| formula | space group | system | functional | remark | result | experiment |
|---|---|---|---|---|---|---|
| trigonal InGa2P3 | P3m1, #156 | - | r2SCAN | - | a 3.957 Å; lattice parameter c 9.731 Å | - |
| trigonal Ge7Si5 | P3m1, #156 | bismuth at the silicon position (Bi_Si) (site 4 of 5), 1 in every 15 substituted | LAK | doubtful | total magnetic moment per cell 0.370 μ_B; maximum local spin moment 0.037 μ_B | - |
| orthorhombic ordered NbAl0.5Ga2.5 | Cmmm, #65 | - | MACE-MPA-0 (machine-learned potential) | - | K0 146 GPa | - |
| orthorhombic W5Mo2(100) | Fmmm, #69 | 6.4 Å thick film | r2SCAN | - | work function 4.20 eV | - |
| hexagonal TiMoSe4 | P-6m2, #187 | - | GFN1-xTB (tight binding) | doubtful: it relaxed to a cell whose proportions differ from the given one's by over 8% | DOS near EF (about ±0.4 eV) 0.679 states/eV per atom | - |
| monoclinic Zr6CN5 | C2/m, #12 | - | SevenNet-0 (machine-learned potential) | - | K0 242 GPa | - |
| trigonal Ge5Si | P3m1, #156 | phosphorus at the silicon position (P_Si) (site 2 of 2), 1 in every 6 substituted | LDA | doubtful: it includes the strain energy of another functional's geometry | substitution energy E_sub 0.42 eV | - |
| zinc-blende InAs | F-43m | - | PBE+D3(BJ) | - | Γ-point frequency of the computational cell's topmost phonon branch 212.4 cm⁻¹ | - |
| tetragonal Fe2CoNi(110) | P4/mmm, #123 | 6.1 Å thick film | PBEsol | - | DOS near EF (about ±0.2 eV) 0.937 states/eV per atom; spin polarization P close to the Fermi level -61.27 %; maximum local spin moment 2.869 μ_B | - |
| monoclinic ordered Ta0.5Nb1.5VC3 | C2/m, #12 | - | r2SCAN | - | DOS near EF (about ±0.4 eV) 0.418 states/eV per atom | - |
| monoclinic As2SeS2 | Cm, #8 | - | PBE+D3(BJ) | - | effective mass of electrons 0.33 m_e | - |
| hexagonal Ti2NBr | P-6m2, #187 | fluorine at the nitrogen position (F_N), -1% biaxial strain in the (0001) plane (indexed on the ordered cell), 1 in 9 | PBEsol | - | a 3.035 Å; lattice parameter c 6.531 Å; mean dopant-site bond length (CN = 6) 2.316 Å; relative change in volume per atom 0.620 % | - |
| Sc4InN5 | R-3m | O substituting for N (site 2 of 3), 6.67% O | PBEsol | - | calculated widest band gap in the vicinity of the Fermi level 0.549 eV; calculated energy separation between the highest filled and lowest empty states 0.000 eV | - |
| B20 NiSi | - | - | LDA | - | cell volume per atom 10.9 A^3/atom | NiSi (Pnma): volume = 12.09 Å³/atom (diffraction) |
| TaSiC2 | P3m1 | neutral C vacancy (site 6 of 6), 36-atom cell | AM05 | - | DOS near EF (about ±0.4 eV) 0.305 states/eV per atom | - |
| rhombohedral K2PbP3 | R-3m, #166 | - | PBE | doubtful | DOS near EF (about ±0.4 eV) 0.328 states/eV per atom | - |